trigonal Al3CuSc2 [No. 156] by r2SCAN → formation energy per atom -0.46 eV atom⁻¹
cubic GaPdRhNi [No. 216] by PET-OMat-S (machine-learned potential) → volume 13.6 Å³/atom
Pb3SnSe2Te2 [P4/mmm] by PET-OMAD-S (machine-learned potential) → formation energy per atom -0.40 eV atom⁻¹
tetragonal CuSr [No. 139] by PET-OMAD-S (machine-learned potential) → formation energy per atom 0.05 eV atom⁻¹
tetragonal GeBr4 (germanium(IV) bromide) [No. 121], at 1.5 GPa by r2SCAN+D3(BJ)-ATM → electron band mass 1.04 m₀
LaMnNP [P4/nmm] by MACE-MPA-0 (machine-learned potential) → VRH shear modulus G 70.59 GPa, VRH Young's modulus 183.6 GPa, second-order elastic constant C11 254.8 GPa, second-order elastic constant C12 127.1 GPa, second-order elastic constant C13 115.2 GPa, second-order elastic constant C33 182.5 GPa
rhombohedral Ti2Si5C7 [No. 160] by PBEsol → electron band mass 0.52 m₀
tetragonal BiAu3Se4 [No. 121] by AM05 → density of states within about 0.2 eV of the Fermi energy 0.628 states/eV per atom
Zn5Al2 [I4/mmm], at 2.5 GPa by LDA → calculated band gap 0.00 eV
SnMoS2Se2 [Pm], at 4 GPa by LDA (remark: doubtful: the average over energy may be far from the value at the Fermi level itself, and can even change the other way) → density of states within about 0.2 eV of the Fermi energy 0.403 states/eV per atom
trigonal HfSn4S4Se6 [No. 156] by PET-OMat-S+D3(BJ) (machine-learned potential) → VRH shear modulus G 19.25 GPa, VRH Young's modulus 48.27 GPa, second-order elastic constant C11 110.5 GPa, second-order elastic constant C12 28.36 GPa, second-order elastic constant C13 15.06 GPa, second-order elastic constant C33 26.97 GPa
W [Im-3m], -1.5% uniaxial strain along [110] by HSEsol → calculated band gap 0.00 eV [experimental value: unstrained W (Im-3m): band gap 0 eV (a metal, no gap)]
orthorhombic Sn2AgAu2Ni3 [No. 38] by PBEsol → density of states within about 0.2 eV of the Fermi energy 0.591 states/eV per atom
C14H24Ge2 [C2/m] by r2SCAN+D3(BJ) → volume 9.7 Å³/atom
tetragonal MnMgRb2F6 [No. 123], +1.5% biaxial strain in the (001) plane by DSH (remark: not the ground state) → calculated band gap 9.22 eV
triclinic C6H2B2Cl2O4 [No. 2], at 2 GPa by rVV10 → volume 11.4 Å³/atom [experimental value: C6H2B2Cl2O4 (P-1) at ambient pressure: volume 13.04 Å³/atom (100 K, diffraction)]
orthorhombic CuLaSrS3 [No. 63], +0.8% uniaxial strain along [010] by PBEsol → volume 23.0 Å³/atom
triclinic ZnCu2GeS3Te [No. 1], at 2 GPa by PBEsol (remark: doubtful: the gap is so narrow that the bands may be crossed or inverted) → calculated lowest direct bandgap 0.098 eV
orthorhombic CCl2F3I [No. 64], +2.4% uniaxial strain along [001] by r2SCAN+D3(BJ)-ATM (remark: doubtful) → electron band mass 3.12 m₀
rhombohedral CAl4Cl6O [No. 160] by rVV10 → formation energy per atom -1.11 eV atom⁻¹
C12H12Br2Cl2AuN2 [P-1] by r2SCAN+rVV10 → density of states within about 0.4 eV of the Fermi energy 0.091 states/eV per atom
rhombohedral Tl4HgP4Te [No. 160] by r2SCAN → formation energy per atom 0.09 eV atom⁻¹
monoclinic Al3Co2Fe7 [No. 12] by LDA → calculated band gap 0.00 eV
TiMo2TaSi4 [Pmm2], -1.2% biaxial strain in the (100) plane by r2SCAN → unit-cell edge length a 3.158 angstrom, b-axis lattice constant 7.863 angstrom, c 4.727 angstrom, crystal density 7.540 g/cc, ⟨dNN⟩ 2.581 angstrom, minimum first-shell coordination distance d_min of Si 2.558 angstrom